monoclinic ordered Sn$_{0.25}$Si$_{0.75}$O$_2$ in C2/m, -2% uniaxial strain along [010]
functional: rigid-ion Morse (force field)
cell volume per atom: 9.1 Å^3/atom

hexagonal ZnSiN$_2$ in P$\bar{6}$m2
functional: PBE+D4
cell volume per atom: 11.5 Å^3/atom

Ge2SSe3 in P3m1
functional: PBE+D3(BJ)
cell volume per atom: 21.5 Å^3/atom

tetragonal RbAu$_4$In$_2$ in I4/mcm, +1.6% uniaxial strain along [001]
functional: PBEsol
cell volume per atom: 22.9 Å^3/atom
expt.: unstrained RbAu4In2 (I4/mcm): volume 23.06 Å³/atom (293 K, diffraction)

SiSn in F-43m
functional: revPBE+SOC
cell volume per atom: 28.6 Å^3/atom

hexagonal Ge$_2$Bi$_2$Te$_5$ in P$\bar{3}$m1
functional: rev-vdW-DF2
cell volume per atom: 31.2 Å^3/atom

trigonal PbHgTe$_2$ in P3m1
functional: PBEsol
cell volume per atom: 39.8 Å^3/atom

kagome FeSn in P6/mmm
functional: LDA
remark: not the ground state
cell volume per atom: 16.8 Å^3/atom
expt.: volume 18.15 Å³/atom (diffraction)

CaBaZr2O6 in P4/mmm
functional: MACE-MPA-0 (machine-learned potential)
cell volume per atom: 14.9 Å^3/atom

rhombohedral ordered Sn$_{0.125}$Si$_{0.875}$ in R3
functional: GFN1-xTB (tight binding)
cell volume per atom: 20.5 Å^3/atom

orthorhombic TiVGe$_2$ in Pmmm, at 4.5 GPa
functional: PBEsol
cell volume per atom: 14.3 Å^3/atom

Ca2LaCP in P4mm, at 6 GPa
functional: r2SCAN
cell volume per atom: 22.0 Å^3/atom

AgI in Fm-3m
functional: r2SCAN+D4
cell volume per atom: 28.1 Å^3/atom
expt.: AgI (P6mm): volume 34.45 Å³/atom (diffraction)

WSi2 in Fm-3m
functional: r2SCAN
cell volume per atom: 16.7 Å^3/atom
expt.: WSi2 (I4/mmm): volume 13.48 Å³/atom (diffraction)

tetragonal SrInVO$_4$ in I4mm
functional: r2SCAN
cell volume per atom: 13.1 Å^3/atom

trigonal La$_3$Mn$_4$Si$_6$ in P$\bar{3}$m1
functional: PBE
cell volume per atom: 20.0 Å^3/atom

trigonal ordered MoS$_{0.75}$Se$_{1.25}$ in P3m1, +1.6% biaxial strain in the (0001) plane
functional: PBE+D3(BJ)
cell volume per atom: 19.3 Å^3/atom

orthorhombic ordered Hf$_{0.5}$Ti$_{0.5}$VO$_4$ in C222
functional: CHGNet 0.3.0 (machine-learned potential)
cell volume per atom: 12.3 Å^3/atom

monoclinic B$_5$AlSb$_6$ in Cm
functional: PBEsol
cell volume per atom: 19.6 Å^3/atom

cubic Na$_2$KScF$_6$ in Fm$\bar{3}$m
functional: PBE
cell volume per atom: 18.1 Å^3/atom

orthorhombic Ta$_2$WGe$_3$ in Cmcm
functional: PBEsol
cell volume per atom: 17.0 Å^3/atom

tetragonal RuCoCdAl in P4mm
functional: PBE
cell volume per atom: 14.5 Å^3/atom

defect chalcopyrite ZnGa$_2$Se$_4$, +2% biaxial strain in the (001) plane
functional: PET-OMat-S (machine-learned potential)
cell volume per atom: 25.7 Å^3/atom

hexagonal LiLa$_2$ZnTl$_2$ in P$\bar{6}$m2
functional: PBE
cell volume per atom: 26.8 Å^3/atom